| Compound | Space group | Case | observed | Functional | Volume [Å^3/atom] |
|---|---|---|---|---|---|
| zinc-blende ZnSe | F-43m | -1% biaxial strain in the (001) plane | unstrained ZnSe (F-43m): volume 22.55 Å³/atom (diffraction) | PBEsol | 22.2 |
| lithium lanthanum tungstate | I-4 | -1% biaxial strain in the (001) plane | - | PET-OMAD-S (machine-learned potential) | 13.3 |
| tetragonal hafnia | - | +0.8% uniaxial strain along [100] | unstrained HfO2 (P21/c): volume 11.53 Å³/atom (diffraction) | r2SCAN | 11.1 |
| NiRuPt2Si4 | Pm | - | - | MACE-MPA-0 (machine-learned potential) | 14.2 |
| GeSi2N4 | Imma | +0.8% biaxial strain in the (001) plane | - | PBEsol | 8.9 |
| cubic strontium molybdate(IV) | Pm-3m | - | - | PBEsol | 12.4 |
| LaSbAs2I2 | Pmm2 | at 4 GPa | - | LDA | 28.5 |
| InGaAlP3 | P3m1 | +1.5% biaxial strain in the (11-20) plane | - | PET-OMAD-S (machine-learned potential) | 22.4 |
| Ge2BiGaTe5 | P3m1 | - | - | rev-vdW-DF2 | 29.1 |
| LaYAl2O6 | R32 | - | - | LDA | 10.2 |
| In4AlP5 | R3m | +1.2% biaxial strain in the (10-10) plane | - | PBE | 25.6 |
| Al2ScYN4 | Pmm2 | -1% biaxial strain in the (001) plane | - | SevenNet-l3i5 (machine-learned potential) | 10.8 |
| ordered Si0.5Ge0.5 | R3m | +2.4% biaxial strain in the (0001) plane | - | PET-MAD-S 1.6 (machine-learned potential) | 22.2 |
| SnSi5 | I-4m2 | - | - | GFN1-xTB (tight binding) | 23.4 |
| cubic caesium cadmium chloride | - | - | volume 28.12 Å³/atom (diffraction) | PBEsol | 28.3 |
| ordered W0.8Mo0.2 | Fmmm | - | - | EAM (force field) | 15.8 |
| ordered Hf0.75Ti0.25N | I4/mmm | -1.2% biaxial strain in the (001) plane | - | PET-MAD-S 1.6 (machine-learned potential) | 11.0 |
| SnMgO2 | P4/nmm | - | - | rev-vdW-DF2 | 14.9 |
| Pb2CGe | Pmn21 | - | - | LDA | 23.4 |
| ordered GeSe0.5Te0.5 | Cm | - | - | LDA | 23.2 |
| Al2Ti | P-3m1 | - | Al2Ti (Cmmm): volume 16.09 Å³/atom (diffraction) | PBE | 16.7 |
| Ir3Pa | Pm-3m | +2.4% biaxial strain in the (001) plane | unstrained Ir3Pa (Pm-3m): volume 16.57 Å³/atom (diffraction) | r2SCAN+SOC | 17.2 |
| zinc-blende ZnS | - | -0.8% uniaxial strain along [001] | unstrained ZnS (F-43m): volume 19.84 Å³/atom (diffraction) | PBE | 20.1 |
| MoZrN2 | P-3m1 | - | - | PBE | 11.1 |